Simulation summary

Formula	Space group	System	Theory	Remark	Result	lab value
hexagonal HfCuIn	P63mc, No. 186	-	WC	-	density of states within about 0.2 eV of the Fermi level 0.260 states/eV per atom	-
rhombohedral BaIrZnIn	R3m, No. 160	-	DFT-HSE06	-	density of states within about 0.2 eV of the Fermi level 0.584 states/eV per atom; mean Fermi velocity 4.104 10⁵ m/s	-
tetragonal YNi2Cu4	I4/mmm, No. 139	-	r2SCAN+rVV10	-	density of states within about 0.2 eV of the Fermi level 0.474 states/eV per atom	-
tetragonal AgPt	P4/nmm, No. 129	-	WC	-	density of states within about 0.2 eV of the Fermi level 0.889 states/eV per atom; mean Fermi velocity 3.978 10⁵ m/s	-
monoclinic MoAl7	P2/m, No. 10	-	DFT (LDA)	-	density of states within about 0.2 eV of the Fermi level 0.492 states/eV per atom	-
rhombohedral FeSnF6	R-3, No. 148	-	MS-PBEl	doubtful: the run may have ended in a false, metastable or unconverged electronic or spin state	density of states within about 0.2 eV of the Fermi level 0.633 states/eV per atom; spin polarisation near the Fermi level -99.80 %	-
rhombohedral Y3B2	R-3m, No. 166	-	LDA (VWN)	-	density of states within about 0.2 eV of the Fermi level 1.094 states/eV per atom	-
Ga2AsBi	R3m	-	DFT-PBEsol	-	density of states within about 0.2 eV of the Fermi level 0.119 states/eV per atom	-
tetragonal Zr4LiZn3	P4/mmm, No. 123	-	DFT-PBEsol	-	density of states within about 0.2 eV of the Fermi level 0.648 states/eV per atom; shear modulus (Hill average) 33.40 GPa; Young's modulus (Hill average) 89.60 GPa; elastic constant C11 118.8 GPa; elastic constant C12 88.90 GPa; elastic constant C13 82.14 GPa	-
cubic CuZnGe	F-43m, No. 216	using the AuZnGe cell parameters	AM05	-	density of states within about 0.2 eV of the Fermi level 0.361 states/eV per atom; mean Fermi velocity 10.20 10⁵ m/s	-
orthorhombic WNbSiGe	Pmm2, No. 25	-	DFT-HSE06	-	density of states within about 0.2 eV of the Fermi level 0.462 states/eV per atom	-
tetragonal HgSnBi2	I-42d, No. 122	-	DFT (LDA)	-	density of states within about 0.2 eV of the Fermi level 0.189 states/eV per atom	-
tetragonal LaTi2NiPd	I4mm, No. 107	-	DFT-PBEsol	-	density of states within about 0.2 eV of the Fermi level 0.954 states/eV per atom; shear modulus (Hill average) 33.76 GPa; Young's modulus (Hill average) 91.68 GPa; elastic constant C11 168.4 GPa; elastic constant C12 80.34 GPa; elastic constant C13 86.91 GPa	-
tetragonal NbAu3	P4/nmm, No. 129	-	DFT (LDA)	-	density of states within about 0.2 eV of the Fermi level 0.716 states/eV per atom	-
tetragonal CaPd2Zn2	I4/mmm, No. 139	-	DFT-PBEsol	-	density of states within about 0.2 eV of the Fermi level 0.361 states/eV per atom; shear modulus (Hill average) 18.90 GPa; Young's modulus (Hill average) 52.84 GPa; elastic constant C11 100.5 GPa; elastic constant C12 64.03 GPa; elastic constant C13 90.10 GPa	-
orthorhombic Ru4NiPdAl4	Amm2, No. 38	-	MS-PBEl	-	density of states within about 0.2 eV of the Fermi level 1.017 states/eV per atom	-
cubic Hf4P	Pm-3m, No. 221	-	MS-PBEl	-	density of states within about 0.2 eV of the Fermi level 1.012 states/eV per atom	-
trigonal Ta4NbTiC3	P3m1, No. 156	-	DFT (LDA)	doubtful: the k-mesh, or the interpolation on it, may be too coarse	density of states within about 0.2 eV of the Fermi level 0.471 states/eV per atom	-
orthorhombic HfNbPd4	Pmmm, No. 47	using the TaNbPd4 cell parameters	r2SCAN+SOC	-	density of states within about 0.2 eV of the Fermi level 0.596 states/eV per atom	-
orthorhombic PtCu	Pmmn, No. 59	-	DFT-PBEsol	-	density of states within about 0.2 eV of the Fermi level 0.875 states/eV per atom; mean Fermi velocity 3.477 10⁵ m/s; shear modulus (Hill average) 61.28 GPa; Young's modulus (Hill average) 168.5 GPa; Poisson's ratio (Hill average) 0.375; longitudinal speed of sound in a polycrystal 4.365 km/s	-
WGe	P213	-	HSE12	-	density of states within about 0.2 eV of the Fermi level 0.410 states/eV per atom	-
tetragonal ZnTi2Mo	P4/mmm, No. 123	-	DFT-PBEsol	-	density of states within about 0.2 eV of the Fermi level 0.940 states/eV per atom; mean Fermi velocity 3.237 10⁵ m/s; shear modulus (Hill average) 45.10 GPa; Young's modulus (Hill average) 122.5 GPa; elastic constant C11 232.6 GPa; elastic constant C12 124.0 GPa	-
half-Heusler ErPtBi	-	+2% biaxial strain parallel to (001), zero out-of-plane strain	DFT-r2SCAN	doubtful: the differences between the cells may be largely numerical noise or rounding	density of states within about 0.2 eV of the Fermi level 2.253 states/eV per atom; mean Fermi velocity 0.414 10⁵ m/s; spin polarisation near the Fermi level -95.58 %	-
Nb3In	P4/mmm	-	DFT-PBEsol	-	density of states within about 0.2 eV of the Fermi level 0.631 states/eV per atom; Drude plasma energy (mean over directions) 4.007 eV; Drude plasma energy (in the basal plane) 4.312 eV; resistivity times mean free path, ρλ (mean over directions) 14.64 10⁻¹⁶ Ω m²; resistivity times mean free path, ρλ (in the basal plane) 13.07 10⁻¹⁶ Ω m²; resistivity times mean free path, ρλ (along c) 19.29 10⁻¹⁶ Ω m²	-
orthorhombic zirconium disilicide	Cmcm, No. 63	-3% biaxial strain parallel to (001), zero out-of-plane strain	DFT-HSE06	-	density of states within about 0.2 eV of the Fermi level 0.157 states/eV per atom; energy relative to the unstrained cell 30.47 meV/atom; mean in-plane stress, positive in tension -10.56 GPa	-
cubic Sc6TaVO2	Fm-3m, No. 225	-	r2SCAN+SOC	-	density of states within about 0.2 eV of the Fermi level 0.851 states/eV per atom; largest spin moment on one atom 2.568 μB; largest orbital moment on one atom, in size 0.020 μB	-
tetragonal iron hemiboride	-	-	SOGGA	-	density of states within about 0.2 eV of the Fermi level 0.838 states/eV per atom; spin polarisation near the Fermi level -10.19 %; largest spin moment on one atom 1.671 μB	ordered moment = 1.9 μB (tetragonal CuAl2-type, for Fe)
orthorhombic TiRu2RhAl2	Cmmm, No. 65	uniaxial [010] strain of -1.2%	DFT-r2SCAN	-	density of states within about 0.2 eV of the Fermi level 0.355 states/eV per atom; energy relative to the unstrained cell 1.875 meV/atom; uniaxial stress, positive in tension -3.541 GPa	-
ZrSi2-type hafnium disilicide	-	-	r2SCAN+rVV10+SOC	-	density of states within about 0.2 eV of the Fermi level 0.228 states/eV per atom	-
orthorhombic MgCuAl	Imma, No. 74	at 15 gigapascals	DFT-r2SCAN	-	density of states within about 0.2 eV of the Fermi level 0.186 states/eV per atom	-
monoclinic Co2Fe	C2/c, No. 15	-	PBEsol+SOC	-	density of states within about 0.2 eV of the Fermi level 1.099 states/eV per atom; largest spin moment on one atom 2.470 μB; largest orbital moment on one atom, in size 0.075 μB	-
hexagonal PtAl6Si2	P-62m, No. 189	-	DFT-PBEsol	-	density of states within about 0.2 eV of the Fermi level 0.277 states/eV per atom	-